Calculated properties

In the lab, TaAl3 (I4/mmm) shows a volume of 15.75 Å³/atom (293 K, diffraction). We ran rev-vdW-DF2 on D022 tantalum trialuminide in #139 and found that its cell volume per atom is 16 Å^3/atom.